Computed values

| Crystal | Space group | System | Theory | Remark | Result | experiment |
|---|---|---|---|---|---|---|
| hcp Ag | P6₃/mmc | (0001) biaxial strain, ε = -2% | PET-OMat-S (machine-learned potential) | - | lowest zone-center optical phonon frequency (negative if imaginary) 57.50 1/cm | - |
| AlS | I4/mcm | at 2 GPa | r2SCAN meta-GGA | - | volume 20.0 Å³ per atom | - |
| rock-salt CrN | Fm-3m | - | AM05 | not the ground state; doubtful: the average over energy may be far from the value at the Fermi level itself, and can even change the other way | D(E) averaged from about 0.2 eV below to about 0.2 eV above EF 1.307 states/eV per atom | - |
| cubic RbPbI3 | Pm-3m | - | HSE06@PBE | - | computed electronic band gap 1.55 eV | - |
| Sn₂LaNbO₆ | Fm3̄m | - | DFT (PBEsol) | - | CBM effective mass 0.26 m₀ | - |
| Pb₂ScNbO₆ | P4/mmm | - | revTPSS | doubtful | CBM effective mass 0.41 m₀ | - |
| CaFeF₄ | I4/mcm | (001) biaxial strain, ε = +1.2% | DFT (PBEsol) | - | largest local spin magnetic moment μ_spin 3.641 μ_B; elastic strain energy 1.048 meV/atom; avg. in-plane stress (+ = tension) 1.613 GPa | - |
| MgCo₃Al₈O₁₆ | P4̄m2 | - | r2SCAN meta-GGA | - | magnetization M 0.11 μ_B/atom | - |
| SrSc₂Si₂ | P4mm | - | PET-OMat-S (machine-learned potential) | - | ΔEf -0.33 eV per atom | - |
| RbKRhF6 | F-43m | -1.5% uniaxial strain along [001] | DFT (PBEsol) | - | mass density 3.839 g/cc; avg. NN distance rNN 2.156 angstrom; shortest center-to-vertex distance in the Rb coordination polyhedron 2.962 angstrom; longest center-to-vertex distance in the Rb coordination polyhedron 2.991 angstrom | - |
| RuNiSi4 | P4/mmm | - | DFT (PBE) | - | ΔEf -0.34 eV per atom | - |
| ZrTa₂TiSi₄ | Pmm2 | +1.5% strain applied along the [010] axis | DFT (PBE) | - | volume 16.3 Å³ per atom | - |
| W₂Mo₂SSe₇ | P3m1 | (0001) biaxial strain, ε = -0.8% | optB88-vdW | - | CBM effective mass 0.64 m₀ | - |
| NbMoSe₂Te₂ | P6̄m2 | (0001) biaxial strain, ε = -1% | optB88-vdW | - | volume 24.7 Å³ per atom | - |
| RbMn₂F₇ | Cmmm | - | PBE+U | - | magnetization M 0.00 μ_B/atom | - |
| HfSi3C2Ge2 | P3m1 | - | rVV10 | - | D(E) averaged from about 0.2 eV below to about 0.2 eV above EF 0.319 states/eV per atom | - |
| ordered Ga₀.₅Al₀.₅Bi | R3m | - | DFT (PBE) | - | volume 33.5 Å³ per atom | - |
| TiSSe | P3m1 | - | r2SCAN meta-GGA | - | D(E) averaged from about 0.2 eV below to about 0.2 eV above EF 0.180 states/eV per atom; mean Fermi velocity ⟨vF⟩ 3.548 10⁵ m/s | - |
| ThGeTe | I4/mmm | - | r2SCAN meta-GGA | - | computed electronic band gap 0.00 eV | - |
| diopside (CaMgSi₂O₆) | C2/c | (001) biaxial strain, ε∥ = +2%, ε⊥ = 0 | MACE-MPA-0+D3(BJ) (machine-learned potential) | - | elastic strain energy 7.172 meV/atom; avg. in-plane stress (+ = tension) 4.868 GPa | - |
| ordered Sn₀.₂₅Si₀.₂₅Ge₀.₅ | P3m1 | (0001) biaxial strain, ε∥ = +1.6%, ε⊥ = 0 | DFT (PBE) | - | avg. NN distance rNN 2.527 angstrom; shortest center-to-vertex distance in the Sn coordination polyhedron 2.638 angstrom; longest center-to-vertex distance in the Sn coordination polyhedron 2.705 angstrom | - |
| Au₆CdZrSe₆ | R3 | (0001) biaxial strain, ε = -0.75% | DFT (PBEsol) | - | elastic strain energy 0.363 meV/atom; avg. in-plane stress (+ = tension) -0.237 GPa | - |
| pilsenite (Bi₄Te₃) | R3̄m | - | optB88-vdW | - | volume 37.1 Å³ per atom | volume 34.22 Å³/atom (diffraction) |
| Cs₄GaVP₄ | I222 | - | DFT-LDA | doubtful: the gap is so narrow that the bands may be crossed or inverted | computed electronic band gap 0.05 eV | - |
| Co5Cu | P-6m2 | -3% biaxial strain in the (0001) plane | MEAM (force field) | - | elastic strain energy 24.52 meV/atom; avg. in-plane stress (+ = tension) -12.42 GPa | - |
| Zr2GeSiTe8 | Pmmm | - | r2SCAN meta-GGA | - | D(E) averaged from about 0.4 eV below to about 0.4 eV above EF 0.572 states/eV per atom | - |
| Nb4VN5 | I4/m | - | DFT-LDA | - | magnetization M 0.12 μ_B/atom | - |
| CuInO2 | P4mm | at 2 GPa | revPBE | - | computed electronic band gap 0.00 eV | - |
| ordered SnS₁.₅Se₀.₅ | Ima2 | (001) biaxial strain, ε = -0.5% | DFT (PBE) | - | elastic strain energy 0.434 meV/atom; avg. in-plane stress (+ = tension) -0.407 GPa | - |
| YAl₇N₈ | Cmmm | - | DFT (PBEsol) | - | a-axis lattice constant 5.915 angstrom; b-axis lattice constant 8.313 angstrom; cell length c 5.942 angstrom; mass density 4.431 g/cc; avg. NN distance rNN 2.009 angstrom | - |
| Ag₂MgPb | P6₃/mmc | - | MACE-MPA-0 (machine-learned potential) | - | volume 23.3 Å³ per atom | - |
| MnFeCo₃Ni₃ | P4̄m2 | (001) biaxial strain, ε = -2% | DFT (PBEsol) | - | computed electronic band gap 0.00 eV | - |